Computed values

| compound | symmetry | case | functional | remark | formation enthalpy [eV/atom] | expt. |
|---|---|---|---|---|---|---|
| AlTaP<sub>2</sub>Cl<sub>2</sub> | P2/m | - | GGA-PBE | - | -0.40 | - |
| V2WC3 | P-62c | - | r²SCAN | - | -0.18 | - |
| orthorhombic tridymite (SiO<sub>2</sub>) | C222<sub>1</sub> | - | PBE+D3(BJ) | doubtful: it includes the strain energy of another functional's geometry | -2.77 | SiO2 (P3121): formation enthalpy = -910.9 kJ/mol (298 K, Kubaschewski thermochemical tables) |
| HfZrNb<sub>2</sub>O<sub>8</sub> | C2/m | - | WC | doubtful: it includes the strain energy of another functional's geometry | -3.13 | - |
| HfZrO4 | Cmmm | - | GGA-PBE | - | -3.49 | - |
| RuCu2Co2 | I4/mmm | - | MACE-MPA-0 (machine-learned potential) | - | 0.22 | - |
| VNi2AlO6 | R3 | - | GGA-PBE | - | -1.77 | - |
| Ta<sub>3</sub>WC<sub>2</sub> | P-3m1 | P-3m1 order with 25% unlike pairs | GGA-PBEsol | - | -0.52 | - |
| Pb2AsVO6 | P4/mmm | - | GGA-PBE | doubtful: it includes the strain energy of another functional's geometry | -1.37 | - |
| TiSn<sub>3</sub>S<sub>7</sub>Se | P3m1 | - | GGA-PBE | doubtful: it includes the strain energy of another functional's geometry | -0.57 | - |
| LiTiIr2 | Fm-3m | - | GGA-PBE | doubtful: it includes the strain energy of another functional's geometry | -0.66 | - |
| NbAl | P4/mmm | - | GGA-PBEsol | - | -0.28 | - |